## Zn2SnSiN4 [#7]
r2SCAN+rVV10 results
shear modulus μ: 92 GPa
Young's modulus of elasticity: 236 GPa

## Cs5Na6Sc36In27Te74 [#146]
r2SCAN+rVV10 results
magnetic moment: 0.00 μB/atom

## InAt [Fm-3m]
HSE06 results
magnetic moment: 0.00 μB/atom

## SiC2H3F3 [#28]
r2SCAN+rVV10 results
STH binding energy: 0.73 eV
hole polaron level above the VBM: 1.83 eV
hole hopping activation energy E_a: 0.13 eV

## stannite Cu2CdSiTe4 [I-42m]
r2SCAN+rVV10 results
average volume per atom: 27.6 A^3/atom

## copper selenophosphate [#31]
DD-r2SCANH with spin-orbit coupling results
computed VBM–CBM gap: 0.79 eV
expt.: optical gap 1.4 eV (at room temperature, by diffuse reflectance, on a powder)

## barium scandium telluride (BaSc15Te16) [#164]
r2SCAN+rVV10 results
average volume per atom: 26.4 A^3/atom

## InGaN2 [P-4m2]
HSE06 results
computed VBM–CBM gap: 1.37 eV
expt.: In0.5Ga0.5N (alloy, wurtzite, P63mc): band gap 1.75 eV (film, 295 K, optical absorption)

## thallium barium niobium oxide (TlBa2NbO6) [#225], V_O^×
r²SCAN results
change in net magnetic moment per vacancy: 0.00 Bohr magnetons

## Zr2SbO3 [P4/nmm]
r²SCAN results
bulk modulus B_0: 161 GPa

## Cu16InB15S32 [#81]
B3LYP results
magnetic moment: 0.00 μB/atom

## platinum gallium silicide (Pt2GaSi) [#31], (1 0 1) surface plane, sites: 2
RPA, on RPBE's structures results
H adsorption energy (RPA): -0.67 eV
E_ads^RPA(CO): -0.21 eV
atomic hydrogen adsorption energy minus CO adsorption energy within the random-phase approximation (RPA): -0.45 eV

## KY2Au4 intermetallic [#139]
r²SCAN results
ρ: 9.74 g/cm^3
signed distance to the hull of all other phases (positive above): 61 meV/atom
cohesive energy of the solid: 3.98 eV/atom
N(E_F): 0.52 per eV per atom

## zinc gallium nitride (Zn3GaN3) [#160]
r²SCAN results
shear modulus μ: 75 GPa
Young's modulus of elasticity: 194 GPa

## La3AsSe3 [R3c]
DD-r2SCANH with spin-orbit coupling results
computed VBM–CBM gap: 1.56 eV

## Mg2Cu [Fddd], (011) surface
r²SCAN results
electron work function: 3.74 eV

## lutetium chromium oxide (Lu2CrO6) [#15]
r²SCAN results
ρ: 7.86 g/cm^3
signed distance to the hull of all other phases (positive above): 27 meV/atom
cohesive energy of the solid: 6.18 eV/atom

## cadmium zirconium nitride (CdZr4N3) [#194], (10-11) surface plane
r²SCAN results
γ_surf: 1.86 J m⁻²

## cesium zinc telluride (Cs2ZnTe2) [#72]
HSE06 results
computed E_g^dir: 3.11 eV

## LiAgAlBS4 [I-4], (110) surface
r²SCAN results
γ_surf: 0.75 J m⁻²

## ruthenium boride (Ru4B3) [#186]
r²SCAN results
ρ: 9.73 g/cm^3
signed distance to the hull of all other phases (positive above): 37 meV/atom
cohesive energy of the solid: 6.52 eV/atom
N(E_F): 0.24 per eV per atom

## RhBO3 [#11]
HSE06 results
computed E_g^dir: 2.90 eV

## zinc beryllium nitride (ZnBe2N2) [#164], (01-13) surface plane
r²SCAN results
γ_surf: 1.17 J m⁻²

## Dy3Co11B4 [P6/mmm], (0001) surface
RPBE results
N adsorption energy (RPBE): -1.13 eV

## cesium copper vanadium telluride (Cs2CuVTe4) [#70]
r2SCAN+rVV10 results
average volume per atom: 37.4 A^3/atom

## silver tantalum nitride (Ag13Ta12N11) [#164]
r²SCAN results
computed VBM–CBM gap: 0.00 eV

## cadmium tin oxide (CdSn3O7) [#2]
r²SCAN results
magnetic moment: 0.00 μB/atom

## Al7As5S3(1 0 0) slab [#26]
r2SCAN+rVV10 results
γ_surf: 0.74 J m⁻²

## NaSr3CdAsS3 [R3m], (0001) surface
r²SCAN results
γ_surf: 0.32 J m⁻²

## Ac2Th intermetallic [#139]
r2SCAN+rVV10 results
average volume per atom: 39.4 A^3/atom

## thulium rhodium germanide (Tm3Rh2Ge2) [#57], (1 0 0) surface plane
r²SCAN results
electron work function: 3.30 eV

## HfNi3 intermetallic [#139], (1 1 6) surface plane, NSP calculation
r²SCAN results
electron work function: 4.37 eV